* Pt₂Si₃ (platinum silicide) [P6₃/mmc]: rev-vdW-DF2 electronic density of states near the Fermi level (within about 0.4 eV) 0.301 states/eV per atom
* TiVO₄ (titanium vanadium oxide) [C222₁], (110) slab, 4.6-Å-thick slab: WC net magnetization 0.2 μB per atom
* Al₄As₄GaP(010) surface [Imm2], 10.0-Å-thick slab: DFT (LDA) VBM depth below vacuum 5.5 eV
* Ag₂Ga₂OS₃ [C2]: optPBE-vdW (remark: doubtful: it includes the strain energy of another functional's geometry) ΔH_mix relative to AgGaS₂ (I-42d) and AgGaO₂ (I-42d) 26.20 meV per atom
* AsGe₂Ni₉ [P4/mmm], Ge_Ni× (site 4 of 4), relative to the pure elements, supercell of 48 atoms: DFT (PBEsol) formation energy 1.3 eV
* ZrTa₃Al₂C₂ (zirconium tantalum aluminum carbide) [P3m1]: MACE-MPA-0 (machine-learned potential) volume 15 Å³ per atom
* In6As5Sb [C2], neutral In-on-As antisite (site 4 of 5), 36-atom cell, from the pure elements: DFT (PBEsol) formation energy 1.8 eV
* MgAg2Zn [P4/mmm]: hybrid DFT (HSE06) volume 17 Å³ per atom; vs lab value: MgAg2Zn (Fm-3m): volume 16.78 Å³/atom (diffraction)